{"formula": "B2S2O9", "sg": "C2", "xc": "HSE06+D3", "conduction-band effective mass [m_0]": 0.60}
{"formula": "K2CdSnI6", "sg": "R3", "case": "-2% isotropic strain within the (0001) plane", "xc": "GLLB-SC", "conduction-band effective mass [m_0]": 0.36}
{"formula": "51R-silicon carbide", "case": "under uniaxial strain of +3.6% in the [0001] direction", "xc": "GFN1-xTB (tight binding)", "conduction-band effective mass [m_0]": 0.60, "expt.": "unstrained SiC (alpha, wurtzite, P63mc): electron mass = 0.6 m_e (300 K)"}
{"formula": "C6H2Cl2O4", "sg": "P21/c", "xc": "r2SCAN+D3(BJ)", "conduction-band effective mass [m_0]": 3.20}
{"formula": "PbSrBiSbO6", "sg": "F-43m", "xc": "vdW-DF-cx", "conduction-band effective mass [m_0]": 0.28}
{"formula": "bismuth sulfide", "sg": "Pccn", "case": "+1.6% isotropic strain within the (001) plane", "xc": "PBEsol", "remark": "doubtful", "conduction-band effective mass [m_0]": 0.57, "expt.": "Bi2S3 (Pnma): electron mass = 0.76 m_e (polycrystal, 3.4e+19 carriers per cm³, 295 K)"}
{"formula": "Pb3SnTe4", "sg": "C2/m", "xc": "PBEsol", "remark": "doubtful", "conduction-band effective mass [m_0]": 0.12}
{"formula": "magnesium tin nitride", "sg": "R-3m", "xc": "LDA (VWN)", "conduction-band effective mass [m_0]": 0.18}